At the r2SCAN level, ScIn2GaO6 in P-6m2 shows a bulk modulus of 183 GPa. According to PBEsol, PbSe (lead selenide) in Fm-3m (on the lattice of PbS) has a bulk modulus of 82 GPa. Experiment gives unstrained PbSe (clausthalite, Fm-3m) a bulk modulus of 54 GPa. According to PBE, Mo<sub>2</sub>Ga in P6<sub>3</sub>/mmc has a bulk modulus of 208 GPa. At the PET-MAD-S 1.6 (machine-learned potential) level, HfMoCN in R3m shows a bulk modulus of 267 GPa. At the PBEsol level, ScTaC<sub>2</sub> in Imma shows a bulk modulus of 254 GPa. At the SevenNet-l3i5 (machine-learned potential) level, Ag<sub>6</sub>GaSb in Pmm2 shows a bulk modulus of 80 GPa. According to PET-OMAD-S (machine-learned potential), AuAg<sub>3</sub>Sn<sub>4</sub> in P2/m has a bulk modulus of 70 GPa. According to LDA, rock-salt scandium nitride in Fm-3m has a bulk modulus of 219 GPa. When it is measured, the bulk modulus is 221 GPa (powder, synchrotron XRD in a diamond anvil cell to 53.9 GPa). According to LDA, BiSbTe<sub>3</sub> in R3m has a bulk modulus of 42 GPa. At the revTPSS level, bcc tantalum shows a bulk modulus of 212 GPa. Experimentally, it has a bulk modulus of 197 GPa (polycrystal, 293 K). At the SevenNet-0 (machine-learned potential) level, La<sub>2</sub>AlRuO<sub>6</sub> in R-3 shows a bulk modulus of 174 GPa. At the r2SCAN level, Pb<sub>2</sub>HgS<sub>2</sub>Te in P3m1 shows a bulk modulus of 27 GPa. According to PBEsol, Heusler Co<sub>2</sub>MnGa has a bulk modulus of 220 GPa. At the PBEsol level, tetragonal tungsten trioxide in P4/nmm shows a bulk modulus of 184 GPa. In experiments on WO3 (P21/c), the bulk modulus is 27 GPa. According to PET-OMAD-S (machine-learned potential), Pt<sub>5</sub>Te<sub>4</sub> in P2<sub>1</sub>/c has a bulk modulus of 127 GPa. According to PET-OMAD-S (machine-learned potential), In<sub>3</sub>GaAs<sub>2</sub>Sb<sub>2</sub> in P-4m2 has a bulk modulus of 48 GPa.